DFT results

Q: What does GGA-PBE give for PbSnF6 (space group R-3, rhombohedral)?
A: The E_f is -2.42 eV/atom.

Q: What does r²SCAN give for NaMn6Ge6 (space group P6/mmm)?
A: The V/N is 14.7 Å³ per atom.

Task: estimate the r2SCAN+U result for Mg3NiO4 (space group P2/c).
Answer: V/N 9.2 Å³ per atom

Q: What does r²SCAN give for Sr2PdTeO6 (space group P21/c)?
A: The largest atomic magnetic moment is 1.24 μ_B, the net magnetization is 0.00 T and the energy change from FM to the most stable non-FM ordering is -42.3 meV per magnetic atom.

Task: estimate the GGA-PBE result for Cr3B (space group I-4, tetragonal).
Answer: crystallographic density Dx 6.90 g/cm^3, formation energy with respect to competing phases 60 meV atom⁻¹, cohesion energy 4.88 eV/atom and density of states at the Fermi level 0.87 per eV per atom

Task: estimate the r²SCAN result for YCuSi (space group P63/mmc).
Answer: modulus of elasticity in shear 61.5 GPa and Young modulus 153 GPa

Task: estimate the DD-r2SCANH with spin-orbit coupling result for scheelite-type NaTcO4 (space group I4_1/a, tetragonal).
Answer: Eg^dir − Eg (DD-r2SCANH) 0.00 eV

Q: What does r²SCAN give for Cu2ZnAl2 (space group P-3m1, trigonal)?
A: The magnetic moment is 0.00 μB/atom.

Q: What does r²SCAN give for Rb2KScF6 (space group P21/c)?
A: The magnetic moment is 0.00 μB/atom.

Q: What does r²SCAN give for Mg3Au (space group Pnma, orthorhombic)?
A: The V/N is 20.7 Å³ per atom.
Measurements on Mg3Au (P-3c1) find a volume of 19.73 Å³/atom (diffraction).

Q: What does r2SCAN+rVV10 give for SnO (space group Pmn21)?
A: The computed smallest valence-to-conduction band separation at the same k-point is 2.35 eV.
In the lab, SnO (P4/nmm) shows a smallest direct gap of 2.27 eV.

Q: What does GGA-PBE give for Zr2Ti7O9 (space group P-62m, hexagonal)?
A: The E_f is -2.56 eV/atom.

Q: What does r2SCAN+U give for Li10Fe5Cr7O26 (space group P1) (remark: the magnetic order is undecided)?
A: The largest atomic magnetic moment is 3.99 μ_B, the net magnetization is 0.56 T and the magnitude of the spin polarisation P at the Fermi energy is 100 %.

Q: What does r2SCAN+U give for Co2Pa2O7 (space group Fd-3m, cubic)?
A: The modulus of elasticity in shear is 49 GPa and the Young modulus is 133 GPa.

Q: What does r²SCAN give for Ta3Fe2Si3 (space group Cmcm)?
A: The computed Eg is 0.00 eV.

Q: What does r²SCAN give for LiCaAl (space group Imma)?
A: The magnetic moment is 0.00 μB/atom.

Q: What does r²SCAN give for Nb5Rh3N (space group P6_3/mcm, hexagonal)?
A: The E_f is -0.61 eV/atom.

Task: estimate the r²SCAN result for Y3Ni2Al2Si2 (space group Amm2).
Answer: computed Eg 0.00 eV

Task: estimate the r²SCAN result for Na2MnBr2Cl2 (space group Cmmm, orthorhombic).
Answer: magnetic moment 0.00 μB/atom

Task: estimate the r²SCAN result for OsTeBr (space group P-3m1, trigonal).
Answer: E_f 0.13 eV/atom

Q: What does r²SCAN give for Li4Ti3O8 (space group C2, monoclinic)?
A: The crystallographic density Dx is 3.53 g/cm^3 and the cohesion energy is 5.79 eV/atom.

Task: estimate the r2SCAN+rVV10 result for RbNaSn2O3 (space group R32, rhombohedral).
Answer: computed Eg 1.78 eV

Task: estimate the HSEsol result for Li5Te2Br (space group R3m, rhombohedral).
Answer: V/N 22.7 Å³ per atom

Task: estimate the r2SCAN+rVV10 result for Bi2Al5Se8Br5 (space group P3m1).
Answer: computed Eg 1.32 eV

Task: estimate the an optimally tuned hybrid with spin-orbit coupling result for NaTl2InF6 (space group Fm-3m, cubic).
Answer: computed Eg 7.66 eV

Task: estimate the HSE result for Ba3Tc2O7 (space group I4/mmm).
Answer: E_f -2.36 eV/atom

Task: estimate the GGA-PBE result for GdPaO4 (space group I4_1/amd, tetragonal).
Answer: largest atomic magnetic moment 6.82 μ_B, net magnetization 0.00 T and energy change from FM to the most stable non-FM ordering -2 meV per magnetic atom

Q: What does GGA-PBE give for InAlO3 (space group R3c, rhombohedral)?
A: The magnetic moment is 0.00 μB/atom.

Task: estimate the HSE result for Be2Ga2Te4Se (space group C2).
Answer: computed smallest valence-to-conduction band separation at the same k-point 2.25 eV

Q: What does r²SCAN give for LiMnAlH7 (space group P1, triclinic) (without spin polarization)?
A: The computed smallest valence-to-conduction band separation at the same k-point is 1.94 eV.

Q: What does HSE give for CuAuI2 (space group P3121)?
A: The computed smallest valence-to-conduction band separation at the same k-point is 3.10 eV.

Task: estimate the r²SCAN result for Ta3OsB3 (space group Cmcm, orthorhombic) (without spin polarization).
Answer: crystallographic density Dx 15.45 g/cm^3, cohesion energy 7.93 eV/atom and density of states at the Fermi level 0.35 per eV per atom